PET-OMAD-S (machine-learned potential) predicts that hexagonal O7 P2 Si1 in P6₃/m, #176 (+1% biaxial strain in the (0001) plane) has a mean atomic volume of 12.0 Å3/atom. Measurements on unstrained O7 P2 Si1 (P21/c) find a volume of 10.88 Å³/atom (diffraction).

r2SCAN+D3(BJ) gives trigonal Cd2 Cl6 Zn1 in P-3m1, #164 (+1.5% uniaxial strain along [11-20]) a mean atomic volume of 23.5 Å3/atom.

PET-OMat-S (machine-learned potential) predicts that cubic Cd3 Y1 in Fm-3m, #225 (at 2 GPa) (remark: without LO-TO splitting) has a highest phonon wavenumber at q = 0 (without LO–TO splitting) of 157 cm⁻¹.

DFT-PBEsol gives FePt3 in P4/mmm (-1.6% uniaxial strain along [001]) an electronic DOS in a window of about ±0.4 eV centered on the Fermi energy of 0.938 states/eV per atom, a largest single-site spin moment (m_max) of 3.221 Bohr magnetons, a strain energy of 2.277 meV atom⁻¹ and a σ (uniaxial, tension positive) of -3.023 GPa. Experimentally, unstrained FePt3 (phase not stated) has an ordered moment of 3.3 μB (for Fe).

PET-OMat-S (machine-learned potential) predicts that orthorhombic Ca2 O3 Zn1 in Immm, #71 (+3.6% biaxial strain in the (001) plane) has a strain energy of 23.45 meV atom⁻¹ and a mean in-plane normal stress in the tension-positive convention of 7.819 GPa.

DFT-PBE gives Tb4V2C in Fd-3m a mean atomic volume of 22.7 Å3/atom.

GLLB-SC gives monoclinic ordered Al₀.₅Ga₀.₅P₀.₇₅As₀.₂₅ in Pm, #6 (at 1.5 GPa) a directional harmonic mean hole mass ⟨1/mh*⟩⁻¹ of 0.355 m0.

MACE-MPA-0 (machine-learned potential) predicts that trigonal Cu1 Ir1 Ni1 in P3m1, #156 has an arithmetic mean of the Voigt and Reuss shear moduli of 96.27 GPa, an E_Hill of 252.3 GPa, an elastic stiffness constant C11 of 399.8 GPa, an elastic stiffness constant C12 of 182.1 GPa, an elastic stiffness constant C13 of 118.5 GPa and an elastic stiffness constant C33 of 368.7 GPa.